First-principles data

Task: estimate the WC result for Al2B4N3P3 in C222 (+3% uniaxial strain along [100]).
Answer: calculated smallest direct gap 0.663 eV

Q: What does HSE06 give for NaBGeO<sub>4</sub> in I-4, No. 82?
A: The calculated smallest direct gap is 6.887 eV.

Q: What does PBEsol give for AgPF<sub>4</sub> in P4/mmm, No. 123?
A: The calculated smallest direct gap is 1.453 eV.

Task: estimate the optB88-vdW result for GaAl<sub>2</sub>B<sub>2</sub>N<sub>5</sub> in Cm, No. 8.
Answer: calculated smallest direct gap 3.262 eV

Q: What does evGW@r2SCAN give for GaB2P3 in P3m1 (at 4 GPa)?
A: The calculated smallest direct gap is 2.333 eV.

Q: What does LC-ωPBE give for Hg<sub>3</sub>Se<sub>2</sub>Te in P3m1, No. 156 (with the lattice vectors of Cd<sub>3</sub>Se<sub>2</sub>Te)?
A: The calculated smallest direct gap is 3.803 eV.

Q: What does HSE03 give for ZnGa<sub>2</sub>GeN<sub>4</sub> in I-42m, No. 121 ((001)-plane biaxial strain: +4.5%)?
A: The calculated smallest direct gap is 2.323 eV.
In the lab, unstrained ZnGa2GeN4 (alloy, P63mc) shows a band gap of 3.02 eV.

Task: estimate the mBEEF result for AgIn<sub>4</sub>AlTe<sub>8</sub> in P-42m, No. 111.
Answer: calculated smallest direct gap 0.813 eV

Q: What does PBEsol+D3 give for Ga3AlPAs3 in Pmm2 (+1.5% uniaxial strain along [010], other dimensions held)?
A: The calculated smallest direct gap is 0.888 eV.

Q: What does HSEsol give for NaS in R3m, No. 160?
A: The calculated smallest direct gap is 2.148 eV.

Q: What does CAM-B3LYP+SOC give for YLu<sub>2</sub>F<sub>3</sub>Br<sub>6</sub> in C2/m, No. 12?
A: The calculated smallest direct gap is 8.083 eV.

Task: estimate the TASK result for CdZn5Te6 in P-4m2.
Answer: calculated smallest direct gap 2.397 eV

Task: estimate the PBEsol result for InAlB<sub>2</sub>N<sub>4</sub> in I-42m, No. 121.
Answer: calculated smallest direct gap 2.684 eV

Task: estimate the HSE06 result for Rb<sub>4</sub>Na<sub>2</sub>AsP in P-6m2, No. 187.
Answer: calculated smallest direct gap 0.708 eV

Task: estimate the evGW@r2SCAN result for CsSnH in Ama2, No. 40.
Answer: calculated smallest direct gap 1.813 eV

Task: estimate the CAM-B3LYP result for AgIn<sub>2</sub>PSe<sub>2</sub> in I-4m2, No. 119 ((001)-plane biaxial strain: +0.5%).
Answer: calculated smallest direct gap 3.413 eV

Q: What does HSE06 give for CoBiS in Pmn2<sub>1</sub>, No. 31 (remark: doubtful)?
A: The calculated smallest direct gap is 0.538 eV.

Q: What does PBE0 give for In3GaAlSb5 in Cm?
A: The calculated smallest direct gap is 1.242 eV.

Task: estimate the HSE06 result for Ag<sub>2</sub>CdGeTe<sub>2</sub>Se<sub>2</sub> in C2, No. 5 ((100)-plane biaxial strain: -1.5%).
Answer: calculated smallest direct gap 0.752 eV, E<sub>strain</sub> 1.971 meV/atom and average of the two in-plane principal stresses (tension taken as positive) -0.729 GPa

Q: What does r²SCAN give for MgMoN2 in P63/mmc (+2.4% biaxial strain in the (11-20) plane, other dimensions held)?
A: The calculated smallest direct gap is 1.686 eV.

Task: estimate the DD-r2SCANH result for beta-Ga2Se3 in Cc (-0.8% biaxial strain in the (001) plane).
Answer: calculated smallest direct gap 2.450 eV
As measured, unstrained Ga2Se3 (β, Cc) has a band gap of 1.98 eV (300 K, electrical).

Q: What does r²SCAN give for Cs<sub>2</sub>YbCl<sub>4</sub> in I4/mmm, No. 139 (remark: doubtful)?
A: The calculated smallest direct gap is 0.748 eV.

Q: What does HSE06+D3(BJ) give for CuI in C2/m, No. 12?
A: The calculated smallest direct gap is 3.059 eV.
In experiments on CuI (γ, F-43m), the band gap is 3.1 eV (direct).

Q: What does N12-SX give for Al<sub>5</sub>P<sub>2</sub>As<sub>3</sub> in I-4m2, No. 119?
A: The calculated smallest direct gap is 2.365 eV.